First-principles data

DFT-PBEsol gives SiGe (#187) (remark: without LO-TO splitting) an ω_max(Γ) of 461 cm⁻¹. Experimentally, Si0.5Ge0.5 (diamond-type random alloy, Fd-3m) has a highest zone-centre phonon of 490 cm⁻¹ (film, 300 K, Raman scattering). DFT-PBEsol gives AlAuV4C2 (#187) (remark: without LO-TO splitting) an ω_max(Γ) of 728 cm⁻¹. DFT-PBEsol gives SrAu2Se2 (C2/c) (remark: without LO-TO splitting) an ω_max(Γ) of 220 cm⁻¹. MACE-MPA-0 (machine-learned potential) predicts that GaPtCr (#156) (remark: without LO-TO splitting) has an ω_max(Γ) of 216 cm⁻¹. DFT-PBEsol predicts that Na2ZrTeO6 (R-3) (remark: without LO-TO splitting) has an ω_max(Γ) of 835 cm⁻¹. PET-OMat-S (machine-learned potential) predicts that CrV4Se4 (#87) (remark: without LO-TO splitting) has an ω_max(Γ) of 334 cm⁻¹. DFT-PBEsol predicts that In6P3AsSb2 (#156) (remark: without LO-TO splitting) has an ω_max(Γ) of 310 cm⁻¹. DFT-PBEsol predicts that Mg2Mn2S3Te (R3m) (remark: without LO-TO splitting) has an ω_max(Γ) of 375 cm⁻¹. DFT-PBEsol predicts that Au6In2Bi (C2/m) (remark: without LO-TO splitting) has an ω_max(Γ) of 138 cm⁻¹. DFT-PBEsol gives Fe7Ti2 (#69) (remark: without LO-TO splitting) an ω_max(Γ) of 426 cm⁻¹. PET-MAD-S 1.6 (machine-learned potential) gives Ag5F4I (#87) (remark: without LO-TO splitting) an ω_max(Γ) of 305 cm⁻¹. DFT-HSE06 gives Zr3TiC2Sn2 (P3m1) (remark: without LO-TO splitting) an ω_max(Γ) of 593 cm⁻¹. DFT-PBEsol gives HgNi2Sc3 (#123) (remark: without LO-TO splitting) an ω_max(Γ) of 255 cm⁻¹. PET-OMAD-S (machine-learned potential) predicts that Hg3Zn4Se3Te4 (#160) (remark: without LO-TO splitting) has an ω_max(Γ) of 215 cm⁻¹. SevenNet-l3i5 (machine-learned potential) predicts that Cd5Zn2Hf4 (#10) (remark: without LO-TO splitting) has an ω_max(Γ) of 192 cm⁻¹. MACE-MPA-0 (machine-learned potential) gives Cu7SrO12 (#204) (remark: without LO-TO splitting) an ω_max(Γ) of 502 cm⁻¹.